| compound | symmetry | system | functional | result | measured |
|---|---|---|---|---|---|
| Tl2BeSiTe4 | Fmm2 | - | HSE06 | calculated direct gap E_g,dir 0.705 eV | - |
| CsAlTe2 | C2/c | - | HSE06 | calculated direct gap E_g,dir 3.162 eV; Voigt–Reuss–Hill shear modulus 5.10 GPa; Young's modulus (Voigt–Reuss–Hill average) 13.08 GPa; Poisson's ratio (Voigt–Reuss–Hill average) 0.281; longitudinal sound speed in the polycrystalline material 2.044 km/s; shear sound speed (polycrystalline) 1.127 km/s | - |
| HgAg2SiSe4 | I-42m | - | HSE06 | calculated direct gap E_g,dir 0.965 eV | - |
| C11H20N2O3 | P1 | at 2 GPa | SCAN0 | calculated direct gap E_g,dir 7.510 eV | - |
| BSb | P42/mnm | +1.2% shear strain between [110] and [001] | SOGGA11-X | calculated direct gap E_g,dir 2.976 eV | - |
| Cu2GeSe3 | Cmc21 | - | r2SCAN | calculated direct gap E_g,dir 0.158 eV | Cu2GeSe3 (Imm2): band gap = 0.78 eV |
| iodine pentafluoride | Cmc2_1 | at 1 GPa | evGW0@PBEsol | calculated direct gap E_g,dir 9.014 eV | - |
| Sn4TeS7 | P3m1 | +3% biaxial strain in the (0001) plane, other dimensions held | HSE06+D3(BJ) | calculated direct gap E_g,dir 1.683 eV | - |
| SnS2 | R-3m | +1% biaxial strain in the (10-10) plane | HSE06+D3(BJ) | calculated direct gap E_g,dir 2.525 eV | unstrained SnS2 (CdI2 type (C6), P-3m1): smallest direct gap = 2.88 eV (direct transition, optical absorption) |
| AuCdF5 | P-1 | - | HSE06 | calculated direct gap E_g,dir 4.554 eV | - |
| CsB3S5 | P1 | +1.5% uniaxial strain along [100] | DD-r²SCANH | calculated direct gap E_g,dir 4.567 eV | - |
| C3H20N4Te10 | Fmm2 | - | MGGAC | calculated direct gap E_g,dir 0.827 eV | - |